La2CN2O2 (P-3m1) by GGA-PBEsol -> length of lattice vector a 3.968 Å, unit-cell edge length c 8.322 Å, crystallographic density Dx 5.120 g/cm³, mean nearest-neighbour distance 1.888 Å
tetragonal ditungsten boride (I4/mcm, tetragonal) by r²SCAN -> length of lattice vector a 5.553 Å, unit-cell edge length c 4.772 Å, crystallographic density Dx 17.08 g/cm³, mean nearest-neighbour distance 2.382 Å, mean B–neighbor distance (10 nearest neighbors) 2.383 Å; vs expt.: a = 5.564, c = 4.74 Å (γ, tetragonal), density = 17.09 g/cm³ (tetragonal, theoretical (X-ray) density)
L12 Mn3Ge (Pm-3m, cubic) by r²SCAN -> length of lattice vector a 3.783 Å, crystallographic density Dx 7.282 g/cm³, mean nearest-neighbour distance 2.675 Å, shortest Mn–neighbor distance in the first coordination shell 2.675 Å, longest center-to-vertex distance in the Mn coordination polyhedron 2.675 Å; vs expt.: a = 3.802 Å (powder, X-ray Rietveld refinement)
trigonal H1 Si1 (P-3m1, trigonal) by r2SCAN+rVV10 -> length of lattice vector a 3.865 Å, unit-cell edge length c 4.961 Å, crystallographic density Dx 1.506 g/cm³, mean nearest-neighbour distance 1.490 Å; vs expt.: a = 3.83, c = 5.4 Å (diffraction)